Computed values

Formula  Symmetry  System  Theory  Remark  Result  experimental value
orthorhombic lithium iron phosphate (LiFePO4)  Pnma, no. 62  after r2SCAN+U structural relaxation  HLE17  -  calculated VBM–CBM gap 1.71 eV  -
brownmillerite dicalcium ferrite  -  -  AM05  in its own antiferromagnetic order  net magnetic moment μ 0.00 μB/atom  -
C15 TaV2  -  -  rev-vdW-DF2  -  c33 260 GPa; c44 29.9 GPa; c66 29.9 GPa  -
cubic Laves phase GdRh2  -  -  r2SCAN  -  unit-cell parameter a 7.536 Å  a = 7.514 Å (C15 Cu2Mg type)
chalcopyrite copper indium telluride  -  structure from r2SCAN with the rVV10 vdW correction  HLE17  -  calculated smallest direct gap 0.54 eV  band gap 0.98 eV (chalcopyrite)
orthoferrite SmFeO3  Pnma, no. 62  -  revPBE+D3  -  unit-cell parameter a 5.667 Å; unit-cell parameter b 7.695 Å; unit cell dimension c 5.366 Å  a = 5.592, b = 7.706, c = 5.398 Å (diffraction, on the paper's own axes)
NaCl-type potassium bromide  -  -  HSE06  -  unit-cell parameter a 6.664 Å  a = 6.6 Å (NaCl type, 298 K)
trigonal bismuth telluroiodide (BiTeI)  P3m1, no. 156  -  PBE+D3  -  formation energy per atom -0.35 eV atom⁻¹  formation enthalpy -82.58 kJ/mol (298 K, EMF data of Aliev and Babanly 2008)
smithsonite (ZnCO3)  R-3c  -  PBE  -  G_iso 47.0 GPa; orientation-averaged Young's modulus 124 GPa; polycrystalline Poisson's ratio ν 0.319; c11 223 GPa; c12 105 GPa; c13 67.6 GPa  -
indium antimonide-I  -  -  revPBE  -  average volume per atom 37.5 Å^3/atom  volume 33.85 Å³/atom (diffraction)
KClO4  Pnma  -  r²SCAN0  -  calculated smallest direct gap 9.51 eV  band gap 6.0 eV (approximate value)
Heusler AlHfNi2  Fm-3m, no. 225  -  PBE+D3  -  Ni spin magnetic moment ms 0.00 μB  -
scheelite-type barium molybdate  I41/a, no. 88  -  MS2  -  calculated smallest direct gap 4.37 eV  band gap 4.43 eV (Urbach fit of absorption edge)
cubic Al2Mg3O12Si3  Ia-3d, no. 230  -  PBE  without LO-TO splitting  maximum zone-center phonon frequency (no LO-TO splitting) 1018 cm-1  -
thortveitite-type manganese pyrophosphate  C2/m, no. 12  -  PBE0  -  unit-cell parameter a 6.642 Å; unit-cell parameter b 8.595 Å; unit cell dimension c 4.564 Å; interaxial angle β 102.84 degrees  a = 6.62, b = 8.578, c = 4.538 Å (powder, 296 K, X-ray diffraction, on the paper's own axes)
γ-titanium aluminide  P4/mmm, no. 123  -  r²SCAN+D3  -  bulk modulus K 126 GPa  TiAl (γ, P4/mmm): bulk modulus 111 GPa
monoclinic barium pentatitanate (BaTi5O11)  P21/c, no. 14  -  revPBE+D3  -  calculated VBM–CBM gap 2.71 eV  -
half-Heusler titanium cobalt antimonide  -  -  BEEF-vdW  -  net magnetic moment μ 0.00 μB/atom  -
rutile manganese(II) fluoride  -  -  vdW-DF3-opt2  -  unit-cell parameter a 4.874 Å; unit cell dimension c 3.300 Å  a = 4.873, c = 3.31 Å (tetragonal, distorted rutile)
tetragonal pentamolybdenum trisilicide  -  -  vdW-DF-cx  -  average volume per atom 14.2 Å^3/atom  volume 14.17 Å³/atom (diffraction)
YCl3  C2/m  -  PBE+D3  -  unit-cell parameter a 6.861 Å; unit-cell parameter b 11.832 Å; unit cell dimension c 6.379 Å; interaxial angle β 110.89 degrees  a = 6.92, b = 11.94, c = 6.44 Å (diffraction, on the paper's own axes)
2H-molybdenum diselenide  -  -  revPBE  it relaxed far from the starting structure  average volume per atom 30.9 Å^3/atom  -
tetragonal TlInTe2  I4/mcm  on the r2SCAN+rVV10 structure  r²SCAN0  -  calculated smallest direct gap 1.92 eV  -
orthorhombic YF3  Pnma  -  revPBE  -  calculated VBM–CBM gap 7.59 eV  -